Computed values

1. CoNiAl$_{2}$ [Pm], under biaxial strain of +1.6% in the (001) plane: PET-OMat-S (machine-learned potential) volume per atom 12.7 A^3/atom
2. CuAlAs$_{2}$P$_{2}$ [C2], under biaxial strain of -1% in the (001) plane: PET-MAD-S 1.6 (machine-learned potential) volume per atom 18.9 A^3/atom
3. V$_{4}$CN$_{3}$ [Pm$\bar{3}$m]: RPBE volume per atom 8.9 A^3/atom
4. SRO [I4/mcm], +0.75% [100] uniaxial strain: PBEsol volume per atom 11.9 A^3/atom [lab value: unstrained SrRuO3 (Pnma): volume 12.08 Å³/atom (diffraction)]
5. wurtzite AlSb [P63mc], +2.4% biaxial strain in the (11-20) plane: MACE-MPA-0 (machine-learned potential) volume per atom 30.8 A^3/atom [lab value: unstrained AlSb (F-43m): volume 28.86 Å³/atom (diffraction)]
6. orthorhombic tungsten diphosphide, +2% [010] uniaxial strain: PET-MAD-S 1.6 (machine-learned potential) volume per atom 15.0 A^3/atom [lab value: unstrained WP2 (Cmc21): volume 14.64 Å³/atom (diffraction)]
7. scandium oxide [R3m], -2.4% [11$\bar{2}$0] uniaxial strain: rigid-ion Morse (force field) volume per atom 12.6 A^3/atom [lab value: unstrained Sc2O3 (Ia-3): volume 11.92 Å³/atom (diffraction)]
8. LaPdRuSn$_{2}$ [I$\bar{4}$m2]: PBE volume per atom 22.8 A^3/atom
9. Ti$_{2}$Ga$_{3}$ [P4/m]: PBE volume per atom 15.9 A^3/atom [lab value: volume 15.84 Å³/atom (diffraction)]
10. Ir$_{3}$Co [Cmmm]: PBEsol volume per atom 13.3 A^3/atom
11. PtNiAl$_{3}$ [P3m1]: r²SCAN volume per atom 14.8 A^3/atom
12. epsilon-indium monoselenide, under biaxial strain of -3% in the (0001) plane: PBE+D3(BJ) volume per atom 27.9 A^3/atom
13. beta′-MoO3 [P21/c], -0.5% biaxial strain in the (001) plane: PBEsol volume per atom 13.5 A^3/atom [lab value: unstrained MoO3 (P21/c): volume 13.34 Å³/atom (diffraction)]
14. TaSiC$_{2}$ [P3m1]: PBEsol volume per atom 12.1 A^3/atom
15. ordered Hf$_{0.5}$Zr$_{0.5}$O$_{2}$ [P2$_{1}$], under biaxial strain of +1.2% in the (010) plane: PBEsol volume per atom 11.6 A^3/atom
16. CdHgTe2 [R3m]: LDA volume per atom 32.9 A^3/atom